- Sc3TlO6 [Ia-3]: r²SCAN density 5.70 g/cm³, energy above competing phases 46 meV/atom
- ScZnLiO3 [Pnma]: r2SCAN+rVV10 formation energy -2.71 eV per atom
- Li6SrHf2Zr2N8 [R-3m]: HSE06 calculated band gap 1.85 eV
- Ba6PtBi2 [Immm]: r2SCAN+rVV10 largest atomic moment 0.10 μB, magnetisation 0.00 T, size of the spin polarisation at Fermi level 0.00 %
- α-niobium oxyphosphate: a fit to the RPA's screening (on r2SCAN's bands) inverse range of the screening 1.38 Å⁻¹
- HgCuSI [Pna21]: r2SCAN+rVV10 volume 25.8 Å³ per atom [experimental value: volume 26.18 Å³/atom (diffraction)]
- Ir2OsTa [Cmcm]: r²SCAN mean energy of a set of vacancies 3.12 eV
- Cu4Pt7Ti3 [Cmmm], (171)-oriented surface, slab: large: RPBE adsorption energy of H by RPBE -0.34 eV, adsorption energy of CO by RPBE -1.20 eV, adsorption energy of H less that of CO by RPBE 0.86 eV